DFT results

DFT-PBE predicts that Fe4MnNi3Pt2 (Pm) (-1% uniaxial strain along [010]) has a magnetic moment per atom of 1.69 μ_B/atom.

DFT-PBEsol gives Fe4TiY (F-43m) (remark: doubtful) a magnetic moment per atom of 0.96 μ_B/atom.

rVV10 predicts that BrMn2Sb (P3m1) has a magnetic moment per atom of 0.00 μ_B/atom.

DFT-PBEsol predicts that NaO5PV (C2/c) (spins alternating (001) planes) has a magnetic moment per atom of 0.00 μ_B/atom.

DFT (LDA) gives Cu2GaMnSe4 (I-4) (-1% uniaxial strain along [001]) a magnetic moment per atom of 0.50 μ_B/atom.

DFT-PBE predicts that LiO4V2 (P2/m) has a magnetic moment per atom of 0.43 μ_B/atom.

DFT-PBE gives Co7Sn16Zr6 (Fm-3m) a magnetic moment per atom of 0.13 μ_B/atom.

PW91 predicts that a two-dimensional (2D) nanosheet of S2V (-1.2% biaxial strain in its plane) (remark: doubtful) has a magnetic moment per atom of 0.03 μ_B/atom.

DFT-PBEsol predicts that CoP2O6 (P42/mnm) has a magnetic moment per atom of 0.33 μ_B/atom.

DFT-HSE06 gives AlFeLa2O6 (R-3) (+1.5% biaxial strain in the (0001) plane) (remark: not the ground state) a magnetic moment per atom of 0.50 μ_B/atom.

DFT-PBEsol gives CNa2SV (P-6m2) a magnetic moment per atom of 0.25 μ_B/atom.

PBE+U predicts that BaF6NiSr (Aea2) has a magnetic moment per atom of 0.22 μ_B/atom.

DFT-PBEsol predicts that Fe2OSe (R-3m) (remark: not the ground state) has a magnetic moment per atom of 1.55 μ_B/atom.

DFT-PBEsol predicts that MnFeP2 (Pmn21) has a magnetic moment per atom of 0.22 μ_B/atom.

DFT-PBE predicts that V2Ru21B6 (Fm-3m) has a magnetic moment per atom of 0.00 μ_B/atom.

DFT-PBEsol gives tetragonal O3RuSr (I4/mcm) (-2.4% uniaxial strain along [100]) a magnetic moment per atom of 0.32 μ_B/atom. When unstrained O3RuSr (perovskite) is measured, the saturation moment per atom is 0.32 μB (approximate, ground state).

PBE+D2 gives MnTiSe2Br2 (Pmm2) a magnetic moment per atom of 0.82 μ_B/atom.

DFT (LDA) gives Co5Y (P6/mmm) a magnetic moment per atom of 1.07 μ_B/atom. In the lab, Co5Y (P6/mmm) shows a saturation moment per atom of 1.388 μB.

TPSS gives CNTiV (P3m1) (on the lattice of TiNbCN) a magnetic moment per atom of 0.28 μ_B/atom.

RPBE gives CoGe2Pd3 (Amm2) a magnetic moment per atom of 0.27 μ_B/atom.

DFT-r2SCAN gives CaO3Ru (I4/mcm) (on the lattice of SrRuO3) a magnetic moment per atom of 0.40 μ_B/atom.

DFT-PBEsol predicts that Ir4Mo2NbSi4Ta (Pm) (-0.8% biaxial strain in the (001) plane) has a magnetic moment per atom of 0.06 μ_B/atom.

HSE03 predicts that CoMgO8Ti4 (F-43m) (remark: doubtful) has a magnetic moment per atom of 0.07 μ_B/atom.

TPSS predicts that a two-dimensional (2D) nanosheet of CrGeTe3 has a magnetic moment per atom of 0.60 μ_B/atom.